Zr2AlN (P63/mmc), neutral Al vacancy, 32-atom cell
functional: DFT (PBEsol)
average DOS within approximately ±0.4 eV of the Fermi level: 0.469 states/eV per atom

half-Heusler LuNiSb (F-43m)
functional: DFT (PBEsol)
cell volume per atom: 19.6 Å3/atom
observed: volume = 20.04 Å³/atom (diffraction)

Pb4S2SnTe3(11-20) surface (R-3m), 6.6 Å thick
functional: DFT (PBEsol)
work function φ: 4.24 eV

Cu4Zn(110) surface (I4/m), 4.1 Å thick
functional: r²SCAN+D4
average DOS within approximately ±0.2 eV of the Fermi level: 0.304 states/eV per atom

B1 NY(110) surface, 5.1 Å thick
functional: DFT (r2SCAN)
specific surface energy: 2.78 J m⁻²

GaP, neutral vacant Ga site (Vac_{Ga}), supercell size: 32 atoms
functional: LAK
remark: doubtful: the moment doesn't fit the electron count, so bands are partly filled on this k-mesh
total spin moment per cell: 1.889 μB
maximum local spin moment: 0.193 μB

HfZrTiSiO8 (P2)
functional: DFT (r2SCAN)
remark: doubtful: it includes the strain energy of another functional's geometry
formation energy from the elements: -3.37 eV atom⁻¹

Cd3Se2Te (P63mc), (10-10) surface, 11.4 Å film
functional: DFT (PBEsol)
VBM depth below vacuum: 5.30 eV

ordered In0.2Ga0.8Sb (Cm)
functional: DFT (PBE)
unit-cell parameter a: 7.717 Å
unit-cell edge length b: 4.455 Å
unit cell dimension c: 18.39 Å

eta-AuSn4 (Ccce), (001) surface, 13.1 Å film
functional: DFT (r2SCAN)
average DOS within approximately ±0.2 eV of the Fermi level: 0.477 states/eV per atom

Ge3Si2Sn (P3m1), Sn-site Bi (Bi_{Sn}), 1/4 substitution
functional: DFT (PBEsol)
average DOS within approximately ±0.4 eV of the Fermi level: 0.170 states/eV per atom

ordered AlAs0.5P0.5 (P-4m2), P-site S (S_{P}), 10% S doping
functional: DFT (PBE)
unit-cell parameter a: 3.977 Å
unit cell dimension c: 5.597 Å
average nearest-neighbor distance at the 4-coordinate dopant site: 2.465 Å
relative variation of the volume per atom: -0.369 %

Ba2NbNdO6 (C2/m)
functional: DFT (r2SCAN)
maximum local spin moment: 2.680 μB

C11b Si2W(001) surface, 3.9 Å thick
functional: DFT (PBEsol)
specific surface energy: 2.69 J m⁻²

CdTe(110) surface, 4.5 Å thick
functional: hybrid DFT (HSE06)
VBM depth below vacuum: 5.78 eV
observed: ionisation energy = 5.78 eV ((110) face)

CTi (P6_3/mmc), neutral vacant C site (Vac_{C}), 32-site supercell, μ_C at the C-rich limit
functional: DFT (PBEsol)
energy of formation: 1.68 eV

B2Ru3Th (P6/mmm)
functional: WC
average DOS within approximately ±0.4 eV of the Fermi level: 0.691 states/eV per atom

MoOSe(001) surface (P2_13), 5.6 Å thick
functional: PET-OMAD-S (machine-learned potential)
remark: doubtful: the cells may differ in a second way, such as a distortion that only some of them made, so their differences needn't come from the stated change
specific surface energy: -0.12 J m⁻²

MoSeTe (P6_3mc), atomically thin sheet, number of layers: 1
functional: optB86b-vdW
remark: doubtful
VBM depth below vacuum: 5.66 eV

LuNi2B2C (I4/mmm), (100) surface, 5.1 Å film
functional: DFT (PBEsol)
specific surface energy: 2.59 J m⁻²

ordered Ga0.5Al1.5O3 (R3), neutral vacant Al site (Vac_{Al}) (site 3 of 3), supercell size: 70 atoms
functional: DFT (PBE)
total spin moment per cell: 3 μB
maximum local spin moment: 0.326 μB

ordered Ge1.5Si1.5N4 (P-6), neutral N antisite on the Ge site (N_{Ge}), supercell size: 28 atoms
functional: revTPSS
total spin moment per cell: 1 μB
maximum local spin moment: 0.391 μB

Bi2Ca2OSr2(100) surface (Imm2), 12.0 Å thick
functional: PBE+D3
remark: doubtful: it includes the strain energy of another functional's geometry
specific surface energy: 1.01 J m⁻²

As3Ga2In (P3m1), neutral In interstitial (In_{i}), relative to the pure elements, supercell of 24 atoms
functional: DFT (PBE)
energy of formation: 2.27 eV

MgZnO2 (P3m1), neutral O vacancy (next to 1 Mg and 3 Zn), under -4.5% of biaxial strain in the (0001) plane, 36-atom cell, from the pure elements
functional: MACE-MPA-0 (machine-learned potential)
energy of formation: 4.30 eV

CdNiPt2(010) surface (C2/m), 4.1 Å thick
functional: PET-OMat-S (machine-learned potential)
specific surface energy: 1.50 J m⁻²

Sb2SiZn(11-20) surface (R3m), 4.3 Å thick
functional: r²SCAN+SOC
VBM depth below vacuum: 5.24 eV

bcc V, Ta at a substitutional site (Ta_{V}), 1/32 substitution
functional: LDA (VWN)
average DOS within approximately ±0.4 eV of the Fermi level: 1.613 states/eV per atom

BrSSb (Pnma), Br-site Cl (Cl_{Br}), 1/8 substitution
functional: DFT (LDA)
ΔE_sub: -0.06 eV

c-BN(110) surface, 3.8 Å thick
functional: DFT (PBEsol)
VBM depth below vacuum: 6.27 eV

ZrTe2 (P-3m1), sheet, 2 layers
functional: PBE+D3(BJ)
cleaving energy: 0.59 J m⁻²

BGaNSb (R3m)
functional: DFT (PBEsol)
formation energy from the elements: 0.03 eV atom⁻¹